First-principles data

crystal	symmetry	system	method	remark	result	experimental value
KLiTe2	P63/mmc	at 1.5 GPa	DFT-PBEsol	-	cell parameter a 4.759 Å; lattice constant c 12.90 Å; mass per unit volume 3.954 g/cc; average nearest-neighbor distance 2.969 Å	-
ordered CdSe$_{0.2}$Te$_{0.8}$	I4/mmm	at 3 GPa	DFT-PBEsol	-	calculated energy gap 0.00 eV	CdSe0.2Te0.8 (alloy, F-43m) at ambient pressure: band gap = 1.43 eV (photoluminescence)
LiNbO3-type ZnSnO3	R3c	-	HSE06@PBE	-	calculated smallest valence-to-conduction band gap at the same k-point 3.061 eV	band gap = 3.4 eV
NbCr$_3$O$_8$	Pm	-	DFT-PBE	-	formation energy per atom -2.08 eV/atom	-
SrHfRu$_4$Si$_4$	C2/m	biaxial ε$_∥$ = -1.6%, (010) plane	PET-MAD-S 1.6 (machine-learned potential)	-	strain energy per atom 6.974 meV per atom; ⟨σ$_∥$⟩ (tension positive) -4.237 GPa	-
Ga3AlP4	R3m	at 3 GPa	DFT-PBE	-	cell parameter a 3.847 Å; lattice constant c 75.36 Å; mass per unit volume 3.713 g/cc; average nearest-neighbor distance 2.355 Å; distance from gallium to the closest atom in its first coordination shell 2.354 Å; longest Ga bond length in the first coordination shell 2.361 Å	-
InAlO$_3$	P6$_3$/mmc	-	DFT-PBEsol	-	calculated smallest valence-to-conduction band gap at the same k-point 2.612 eV	-
ordered Cd$_{0.5}$Zn$_{0.5}$Se	P3m1	biaxial ε$_∥$ = +1%, (0001) plane	PET-MAD-S 1.6 (machine-learned potential)	-	strain energy per atom 1.424 meV per atom; ⟨σ$_∥$⟩ (tension positive) 0.890 GPa	-
InGa$_3$B$_2$P$_6$	P-4m2	-	PET-OMAD-S (machine-learned potential)	without LO-TO splitting	highest phonon wavenumber at q = 0 (without LO–TO splitting) 638 cm-1	-
ScYAl$_2$O$_6$	P-3m1	-	DFT-PBEsol	-	formation energy per atom -3.35 eV/atom	-
Ni$_6$AuCu$_2$Sn$_3$	P-3m1	biaxial ε$_∥$ = +1%, (0001) plane	MACE-MPA-0 (machine-learned potential)	-	strain energy per atom 2.346 meV per atom; ⟨σ$_∥$⟩ (tension positive) 2.682 GPa	-
Mg2NF	R3m	-	DFT-PBEsol	-	mean atomic volume 13.3 Å³ per atom	Mg2NF (I41/amd): volume = 11.00 Å³/atom (diffraction)